First-principles data

| Compound | Symmetry | Functional | Result | experiment |
|---|---|---|---|---|
| NbNa$_3$S$_4$ | P$\bar{4}$2$_1$c | HSE06 | theoretical least direct gap 2.71 eV; theoretical band gap with spin-orbit coupling 2.70 eV | - |
| NbCuO$_3$ | R$\bar{3}$ | HSE06 | theoretical least direct gap 2.41 eV | NbCuO3 (C2/m): smallest direct gap 2.09 eV (powder, diffuse reflectance) |
| Nb$_6$ScMgLiO$_{11}$ | P3m1 | HSE06 | theoretical least direct gap 1.55 eV | - |
| ZnGaPS | Pmn21 | HSE06 | theoretical least direct gap 2.85 eV; theoretical band gap with spin-orbit coupling 2.84 eV | - |
| CaTa2O4 | Pmm2 | HSE06 | theoretical least direct gap 2.33 eV; theoretical band gap with spin-orbit coupling 1.85 eV | - |
| tantala | C2 | HSE06 | theoretical least direct gap 4.31 eV | Ta2O5 (Amm2): band gap 4.0 eV (powder, diffuse reflectance) |
| lead diselenite | C2/c | HSE06 | theoretical least direct gap 3.90 eV; theoretical band gap with spin-orbit coupling 3.73 eV | - |
| BiCoO3 | R3c | HSE06 | theoretical least direct gap 2.05 eV | - |
| W$_3$Sc$_7$O$_{20}$ | P2$_1$2$_1$2 | r2SCAN+U | theoretical least direct gap 1.01 eV | - |
| Y3As5O12 | I-43m | HSE06 | theoretical least direct gap 4.77 eV; theoretical band gap with spin-orbit coupling 4.60 eV; density 4.77 g/cm³; energy above competing phases 52 meV/atom | - |
| Sn3GeO6 | R3 | HSE06 | theoretical least direct gap 3.70 eV; theoretical band gap with spin-orbit coupling 3.42 eV | - |
| Mg$_3$B$_2$N$_4$ | Ccce | HSE06 | theoretical least direct gap 4.28 eV | - |
| lanthana | C2/m | HSE06 | theoretical least direct gap 4.46 eV | La2O3 (C-form, Ia-3): optical gap 5.6 eV (film, onset of strong absorption, UV absorption edge) |
| TlRhO2(OH)2 | Pm | HSE06 | theoretical least direct gap 2.21 eV | - |
| Mg2SnSiN4 | I-42m | HSE06 | theoretical least direct gap 3.18 eV | - |
| TaBO4 | I41/amd | HSE06 | theoretical least direct gap 5.29 eV | - |
| NiBa$_3$O$_4$ | R$\bar{3}$ | r2SCAN+U | theoretical least direct gap 2.32 eV; theoretical band gap with spin-orbit coupling 2.27 eV | - |
| lutetium(III) telluride | C2/m | HSE06 | theoretical least direct gap 2.10 eV; theoretical band gap with spin-orbit coupling 1.11 eV | - |
| RbKNa$_2$Bi$_2$Si$_2$O$_{13}$C$_2$ | P1 | HSE06 | theoretical least direct gap 5.37 eV | - |
| HfSc$_2$CdSr$_2$Ba$_2$O$_8$Te$_2$ | I$\bar{4}$m2 | HSE06 | theoretical least direct gap 3.00 eV; theoretical band gap with spin-orbit coupling 2.59 eV | - |
| RhGdO$_3$ | Pnma | HSE06 | theoretical least direct gap 2.49 eV | - |
| Mg6As3P | Ia-3 | HSE06 | theoretical least direct gap 2.01 eV | - |
| MgLi$_4$Ge$_2$Se$_7$ | Cc | HSE06 | theoretical least direct gap 3.07 eV; theoretical band gap with spin-orbit coupling 2.81 eV | - |
| silver sulphide | Cmcm | r2SCANh | theoretical least direct gap 2.19 eV; theoretical band gap with spin-orbit coupling 2.17 eV; density 6.66 g/cm³ | Ag2S (P21/c): band gap 1.14 eV, band gap 0.92 eV; Ag2S (β, acanthite, P21/c): density 7.326 g/cm³ |